## tetragonal LaC2 (I4/mmm), (110) surface, 8.3 Å film
PBEsol results
surface energy: 0.63 J/m²

## D019 Ti3In(0001) surface (P6_3/mmc), 9.5-Å-thick slab
PBEsol results
work function: 4.33 eV

## MoCo2B4, film, in (001) orientation,, thickness of about 12 Å, with substitution of the outermost Co by Fe
PBEsol results
density of states within about 0.2 eV of the Fermi level: 0.354 states/eV per atom
spin polarisation near the Fermi level: -13.71 %
largest spin moment on one atom: 1.560 μB

## HfZrTiN3 (P3m1), point defect V_Zr[0], 24-atom supercell
r2SCAN results
density of states within about 0.4 eV of the Fermi level: 0.306 states/eV per atom

## Hf2SiGeO8 (Immm)
PBE results
formation energy: -2.72 eV per atom

## ordered GaTe0.5Se0.5 (R3m), two-dimensional (2D) nanosheet, 4 monolayers
PBE+D3(BJ) results
computed band gap: 0.40 eV
lab value: GaTe0.5Se0.5 (alloy, monoclinic, C2/m): band gap 1.8 eV (nanostructure, photoluminescence)

## NbVN2(11-20) surface (P3m1), 4.6-Å-thick slab
PBEsol results
work function: 3.66 eV

## ordered Sn0.25Ge0.75 (P6_3mc), point defect Sn_i[0], 32-atom cell, Sn-rich growth conditions
MACE-MPA-0 (machine-learned potential) results
formation energy: 2.10 eV

## beta-NaBH4 (P4_2/nmc)
PBEsol+D3(BJ) results
volume: 8.1 Å³ per atom

## Sn6C5Ge (P3m1), point defect As_C (site 5 of 5), 1/15 substitution
r2SCAN results
remark: doubtful: it includes the strain energy of another functional's geometry
substitution energy: 0.07 eV

## CoPtGeSi (P2_1)
MACE-MPA-0 (machine-learned potential) results
formation energy: -0.33 eV per atom

## AlBNP (P3m1), Pb substituting for Al, 1 in 9
PBE+D3(BJ) results
substitution energy: 4.34 eV

## hexagonal TaSi2
PBEsol results
formation energy: -0.58 eV per atom
lab value: formation enthalpy -119.2 kJ/mol, or -0.4118 eV/atom (298 K)

## MgZn2O3 (Cm), neutral O vacancy (site 4 of 6), 36-atom cell, from the pure elements
SevenNet-l3i5 (machine-learned potential) results
formation energy: 4.11 eV

## nevskite (BiSe) (P-3m1), point defect Pb_Bi (site 1 of 3), 1/18 substitution
LDA results
remark: doubtful
net spin moment of the cell: 0.499 μB
largest spin moment on one atom: 0.069 μB

## hexagonal GaTe, two-dimensional (2D) nanosheet, 3 monolayers
LDA results
computed smallest direct gap: 1.105 eV
lab value: GaTe (P63/mmc): smallest direct gap 1.45 eV (film, optical transmission)